Compound	Symmetry	Case	experiment	Theory	Remark	Average volume per atom [Å3/atom]
PdAuIn2	P4/mmm	at 10 GPa	-	SevenNet-l3i5 (machine-learned potential)	doubtful: it relaxed to a cell whose proportions differ from the given one's by over 8%	18
tungsten dinitride	P-6m2, hexagonal	+2.4% biaxial strain parallel to (10-10)	unstrained WN2 (R-3m): volume = 13.18 Å³/atom (diffraction)	WC	-	10